DFT results

Formula, Symmetry, System, Method, Remark, Result, observed
C18H10Cl2O2S2, P-1, -1.5% uniaxial strain along [100], rVV10, doubtful, electron band mass 5.91 mₑ, -
Mg3Cd3S4Se2, P3m1, (0001) in-plane biaxial strain of -1.5%, HSE, -, V/N 24.8 Å3/atom, -
Hg4SSe2Te, R3m, -0.75% biaxial strain in the (10-10) plane, GGA-PBEsol, -, ΔE vs. the undeformed cell 0.574 meV atom⁻¹; mean in-plane normal stress in the tension-positive convention -0.439 GPa, -
wolframite-type InVO4, P2/c, +2.4% biaxial strain in the (001) plane, r2SCAN0, -, calculated smallest direct gap 4.031 eV, -
HgVS2, Pmc21, spins ferromagnetic, HISS, -, N(E) within ~0.4 eV of E_F 0.129 states/eV per atom; spin polarisation in the vicinity of the Fermi level 57.95 %; maximum local spin moment 1.473 μB, -
Y2Zn2Cd, P4/mbm, in the Y2Zn2In lattice, PET-OMAD-S (machine-learned potential), -, bulk modulus 63 GPa, -
Ac2HfN2S2, I4/mmm, +1.5% [001] uniaxial strain, HSE, -, length of lattice vector a 4.288 Å; c 15.35 Å; calculated density 8.526 g/cm3; mean nearest-neighbour (NN) spacing 2.480 Å; shortest S–X distance (X in the first shell) 2.647 Å; maximum first-shell S–neighbour separation r_max 2.647 Å, -
C2H8IN, C2/m, -, r2SCAN+D3(BJ), -, calculated smallest direct gap 5.061 eV, -
WAlSe4, C2/m, -, mBJ, -, reflectance R at λ = 589 nm 40.74 %; RI at 589 nm 2.939; extinction coefficient at 589 nm 2.079; RI at 193 nm 1.979; extinction coefficient at 193 nm 1.948, -
CoSn2, I4/mcm, -, MS2, -, N(E) within ~0.2 eV of E_F 0.430 states/eV per atom, -
KSbTe2, R3m, -, r²SCAN, -, heat of formation -0.61 eV/atom, -
Ir5Ag, P4/mmm, -, r²SCAN, -, N(E) within ~0.2 eV of E_F 0.860 states/eV per atom, -
KLaTi2O6, Fm-3m, -, GGA-PBEsol, -, heat of formation -3.13 eV/atom, -
C16H8N2, P-1, under 1 GPa, HSE06+D3, -, V/N 9.8 Å3/atom, "C16H8N2 (P-1) at ambient pressure: volume 10.38 Å³/atom (103 K, diffraction)"
MgTiZnGa, Pmmm, -, LDA, -, heat of formation -0.30 eV/atom, -
Li2TiBr6, P-31m, in the Li2HfBr6 lattice, MACE-MPA-0+D3(BJ) (machine-learned potential), -, isotropic shear modulus μ (Hill approximation) 8.38 GPa; modulus of elasticity (Hill average) 20.75 GPa; C11 38.61 GPa; C12 8.21 GPa; C13 1.32 GPa; C33 24.89 GPa, -
Sc2FeSn4Ge2, I4/mmm, -, vdW-DF2, doubtful, N(E) within ~0.2 eV of E_F 0.233 states/eV per atom, -
Cs2PbCrCl6, Fm-3m, (101)-layered antiferromagnetic order, GGA-PBEsol, -, V/N 29.2 Å3/atom, -
VS, Pnma, -0.8% uniaxial strain along [100], GGA-PBEsol, -, N(E) within ~0.2 eV of E_F 0.897 states/eV per atom; ΔE vs. the undeformed cell 0.314 meV atom⁻¹; stress along the uniaxial loading direction (positive for tension) -0.963 GPa, -
Zr3Ta5Si8, Pm, -, PET-MAD-S 1.6 (machine-learned potential), -, lowest optical phonon frequency at Γ (imaginary shown as negative) 93.56 1/cm, -
C6H8N2O2S, P21/c, -, rVV10, -, calculated band gap 3.04 eV, -
ScPt3Ge, P4mm, -, optB88-vdW, -, heat of formation -0.82 eV/atom, -
MoRu4Al3, Pmmm, -, r²SCAN, -, V/N 13.7 Å3/atom, -
C50H48N6Se2, P-1, -, r2SCAN+D3(BJ), -, calculated smallest direct gap 1.087 eV, -
SnSeTe, P1, in the WSeTe lattice, rev-vdW-DF2, -, N(E) within ~0.4 eV of E_F 0.424 states/eV per atom, -
PdHgIn4, R-3m, -, r²SCAN, -, calculated density 8.714 g/cm3; mean nearest-neighbour (NN) spacing 2.781 Å, -
Li2HfBr6, P-31m, -, vdW-DF, doubtful, electron band mass 2.99 mₑ, -
Nb2Rh, Fmmm, -, rVV10, -, heat of formation -0.23 eV/atom, -
VPtAl, P63/mmc, (0001)-layered antiferromagnetic order, optPBE-vdW, doubtful, maximum local spin moment 1.527 μB, -
TaSn2S4Se2, C2/m, -, rev-vdW-DF2, -, V/N 23.4 Å3/atom, -
Mn3Sn, Fm-3m, -4.5% [001] uniaxial strain, rVV10, not the ground state; doubtful, orbital moment of the most magnetic element 0.021 μB; ΔE vs. the undeformed cell 6.474 meV atom⁻¹; stress along the uniaxial loading direction (positive for tension) -4.203 GPa, -
Au2AgCo2Zn2, C2/m, -, r²SCAN, -, net magnetization 0.50 Bohr magnetons per atom, -